## Hf₃Ni₄ (I4/mmm)
MACE-MPA-0 (machine-learned potential) results
remark: without LO-TO splitting
highest optical phonon frequency at Γ: 176 cm^-1

## La4Bi3Te (P2/c), +1% biaxial strain in the (100) plane
r2SCAN results
d_max from Bi to its first coordination shell: 3.331 Å
ε_⊥ (normal to the (100) plane): -1.015 %

## Mg2PtPd3 (Cmmm), +1.5% biaxial strain in the (001) plane
HSE12s results
near-Fermi-level density of states (DOS, window half-width ≈ 0.2 eV): 0.262 states/eV per atom
elastic strain energy: 1.089 meV atom⁻¹
average in-plane stress (tensile positive): 0.946 GPa

## Pt₂CoPdNi₄Si₄ (Pmm2)
LDA results
remark: doubtful: it includes the strain energy of another functional's geometry
energy relative to the ordered I4mm structure: -9.170 meV atom⁻¹

## Li₂YScTe₄ (P2/m)
PBEsol results
direction-averaged hole mass m_h (harmonic mean): 0.298 m0
Voigt–Reuss–Hill shear modulus: 23.59 GPa
Young's modulus E in the Hill approximation: 58.68 GPa
ν (Hill average): 0.243
polycrystalline longitudinal elastic wave velocity v_l: 3.655 km s⁻¹

## Sn₃S₃Se₂Te (P3m1)
PBEsol+D3(BJ) results
remark: doubtful: the average over energy may be far from the value at the Fermi level itself, and can even change the other way
near-Fermi-level density of states (DOS, window half-width ≈ 0.2 eV): 0.154 states/eV per atom

## gamma-MgH2 (Pbcn)
r2SCAN+D4 results
volume: 9.7 Å^3/atom
observed: MgH2 (P42/mnm): volume 10.27 Å³/atom (diffraction)

## Na₂PtC₆N₆ (P3̄1m)
PBEsol results
B_0: 20 GPa

## TiWRu₃Al₃ (Pmm2)
PET-MAD-S 1.6 (machine-learned potential) results
formation enthalpy: -0.31 eV per atom

## Lu₅TiZn₆ (Immm)
r2SCAN results
B_0: 76 GPa

## TaCoIrNi (Pmmm)
PET-OMat-S (machine-learned potential) results
volume: 13.3 Å^3/atom

## C₁₀H₉N₃ (P1̄)
r2SCAN+D3(BJ) results
direction-averaged hole mass m_h (harmonic mean): 4.322 m0

## C₄H₅N₃O₅ (P1̄), -0.75% (001) biaxial strain
DSH results
theoretical E_g: 5.53 eV

## Sc₃PtGaAl₂SnGe (Ima2)
LDA results
near-Fermi-level density of states (DOS, window half-width ≈ 0.4 eV): 0.495 states/eV per atom

## MgNiSn₂O₆ (R3), alternating spin-up and spin-down (101̄0) planes
r2SCAN50 results
theoretical E_g: 7.89 eV

## ZnPbH6 (R-3m), on the lattice of NiPbH6
TASK results
theoretical E_g: 0.00 eV